DFT results

compound & space group & system & theory & remark & result & lab value \\
\hline
Fe$_{2}$BaP$_{2}$O$_{8}$ & R-3, No. 148 & - & vdW-DF-cx & - & theoretical largest energy gap near the Fermi level 0.337 eV; theoretical energy separation between the highest filled and lowest empty states 0.000 eV & optical gap = 1.5 eV (optical spectroscopy) \\
Cs3Ag3P2 & R-3m & neutral H interstitial, 32-atom cell & r²SCAN+SOC & - & theoretical largest energy gap near the Fermi level 1.641 eV; theoretical energy separation between the highest filled and lowest empty states 0.000 eV & - \\
RbSnSe2S & P-1 & Te substituting for S, 10% Te & HSE06 & - & theoretical largest energy gap near the Fermi level 2.097 eV; theoretical energy separation between the highest filled and lowest empty states 2.097 eV & - \\
scandium silver telluride (ScAgTe$_{2}$) & P-42$_{1}$m, No. 113 & - & LDA & - & theoretical largest energy gap near the Fermi level 0.323 eV; theoretical energy separation between the highest filled and lowest empty states 0.323 eV & - \\
Al$_{2}$InBN$_{4}$ & P-42m, No. 111 & neutral In monovacancy (V$_{\mathrm{In}}$), 32-atom cell & HSE06 & - & theoretical largest energy gap near the Fermi level 1.147 eV; theoretical energy separation between the highest filled and lowest empty states 1.147 eV; M$_{tot}$ per cell 3 μB; maximum atom-resolved spin moment 0.489 μB & - \\
AlGa$_{2}$B$_{5}$N$_{8}$ & Pm, No. 6 & neutral N monovacancy (V$_{\mathrm{N}}$) (site 5 of 8), 32-atom cell & HSE06 & doubtful & theoretical largest energy gap near the Fermi level 1.335 eV; M$_{tot}$ per cell 0.500 μB; maximum atom-resolved spin moment 0.147 μB & - \\
α-nickel molybdate & C2/m, No. 12 & N dopant on an O site (N$_{\mathrm{O}}$) (site 3 of 5), 6.25% N & PBEsol+U & - & theoretical largest energy gap near the Fermi level 1.358 eV; theoretical energy separation between the highest filled and lowest empty states 0.343 eV & undoped NiMoO4 (C2/m): band gap = 2.0 eV \\
sodium bismuth hafnium oxide (NaBiHf$_{2}$O$_{6}$) & R3, No. 146 & neutral Na antisite on the Hf site (Na$_{\mathrm{Hf}}$) (site 2 of 2), 40-atom cell & PBEsol & - & theoretical largest energy gap near the Fermi level 2.440 eV; theoretical energy separation between the highest filled and lowest empty states 0.180 eV & - \\
scheelite-type SrMoO4 & I41/a & Ca substituting for Sr, 1 in 8 & DD-r²SCANH & - & theoretical largest energy gap near the Fermi level 6.583 eV; theoretical energy separation between the highest filled and lowest empty states 6.583 eV & - \\
ZrSn2S2Se4 & - & As substituting for Se (site 4 of 4) in a sheet, 1 in 12 & MS2 & - & theoretical largest energy gap near the Fermi level 0.529 eV; theoretical energy separation between the highest filled and lowest empty states 0.000 eV & - \\
NbTeBr$_{3}$ & P2/c, No. 13 & - & HSE06+SOC & - & theoretical largest energy gap near the Fermi level 1.573 eV; theoretical energy separation between the highest filled and lowest empty states 1.573 eV & - \\
CrZnPO$_{5}$ & P-1, No. 2 & neutral Zn monovacancy (V$_{\mathrm{Zn}}$), 32-atom cell & HSE06 & - & theoretical largest energy gap near the Fermi level 1.707 eV; theoretical energy separation between the highest filled and lowest empty states 1.373 eV; M$_{tot}$ per cell 0.000 μB; maximum atom-resolved spin moment 2.522 μB & - \\
calcium magnesium arsenide (CaMg$_{5}$As$_{4}$) & P-3m1, No. 164 & Al dopant on a Mg site (Al$_{\mathrm{Mg}}$) (site 1 of 3), 1 in 35 & HSE06+SOC & - & theoretical largest energy gap near the Fermi level 0.457 eV; theoretical energy separation between the highest filled and lowest empty states 0.414 eV; M$_{tot}$ per cell 0.999 μB; maximum atom-resolved spin moment 0.220 μB; magnitude of the largest atomic orbital magnetic moment 0.000 μB & - \\
4H-tin(IV) sulfide & P6$_{3}$mc, No. 186 & Cr dopant on a Sn site (Cr$_{\mathrm{Sn}}$), 1 in 8 & HSE06 & - & theoretical largest energy gap near the Fermi level 1.086 eV; theoretical energy separation between the highest filled and lowest empty states 0.000 eV; maximum atom-resolved spin moment 2.971 μB & undoped SnS2 (4-layer polytype, P63mc): band gap = 2.22 eV (optical absorption) \\
InAgP$_{2}$Se$_{6}$ & P-31c, No. 163 & - & LC-ωPBE & - & theoretical largest energy gap near the Fermi level 6.050 eV; theoretical energy separation between the highest filled and lowest empty states 6.050 eV & - \\
ordered In$_{0.4}$Al$_{0.6}$P$_{0.2}$As$_{0.8}$ & I-4m2, No. 119 & Sb dopant on an As site (Sb$_{\mathrm{As}}$) (site 1 of 2), 1 in 12 & HSE06 & - & theoretical largest energy gap near the Fermi level 1.620 eV; theoretical energy separation between the highest filled and lowest empty states 1.620 eV & - \\